Calculated properties

MnNa4N2S [P4/mmm] | SevenNet-l3i5 (machine-learned potential) | atomic volume: 15 A^3/atom
Sn3HfO8 [Fmm2], pressure: 3 GPa | PBEsol | cell length a: 6.343 Å | lattice parameter b: 14.67 Å | c: 14.58 Å | crystal density: 3.244 g cm⁻³ | mean nearest-neighbour distance: 1.903 Å | mean bond length between the Hf site and its 4 nearest neighbours: 1.900 Å
AlInN2 [P3m1] | GW (G0W0@PBE) | calculated E_g (direct): 1.498 eV [experiment: Al0.5In0.5N (alloy, wurtzite, P63mc): optical gap 2.56 eV (film, sputtered on sapphire, degenerate n-type 10^20-10^21 cm-3, Burstein-Moss shifted)]
Al2Ba [P4/nmm] | r2SCAN | min. optical phonon freq. at Γ (imag. as negative): 79.22 1/cm
SrGeS2 [Pmc21] | PET-OMat-S (machine-learned potential) (remark: doubtful: it includes the strain energy of another functional's geometry) | E_f: -1.2 eV atom⁻¹
TaCs3O8 [I-42m], ε_biax = -1.5% in the (110) plane | LDA | energy difference ΔE with respect to the unstrained lattice: 1.756 meV atom⁻¹ | direction-averaged in-plane stress σ_ip (positive for tension): -0.888 GPa
InBiSTe2, 2D sheet | LDA (remark: doubtful) | conduction band minimum below the vacuum level: 4.6 eV
B2 TiRu | r2SCAN | atomic volume: 14 A^3/atom [experiment: volume 14.47 Å³/atom (diffraction)]
orthorhombic perovskite TiBaO3 | LDA | maximum distance from Ti to its first-shell neighbors: 2.084 Å
Ba2Ge [Pnma] | PBE | cell length a: 8.572 Å | lattice parameter b: 5.463 Å | c: 10.21 Å | crystal density: 4.822 g cm⁻³ | mean nearest-neighbour distance: 3.364 Å | minimum distance from Ba to its nearest neighbors: 3.348 Å [experiment: a = 8.38, b = 5.48, c = 10.04 Å (diffraction, on the paper's own axes)]
Ba2ZrSnO6 [P4/mmm], -2.4% biaxial strain in the (001) plane | PBEsol (remark: doubtful) | hole effective mass (harmonic mean over directions): 1.415 m_0
VW3Ta2C6 [Cm] | r2SCAN | electronic density of states near the Fermi level (within about 0.4 eV): 0.500 states/eV per atom
MoSe2, 2D sheet, +0.5% in-plane biaxial strain | RPBE | valence band maximum below the vacuum level: 5.3 eV
CdPbCs2Cl6 [P4/mmm] | SevenNet-l3i5 (machine-learned potential) | E_f: -1.5 eV atom⁻¹
GdKRb2Cl6 [Fm-3m] | PBE+U | E_f: -2.5 eV atom⁻¹
CsNaGeBr6 [F-43m] | PBEsol+D3 | calculated bandgap: 0.0 eV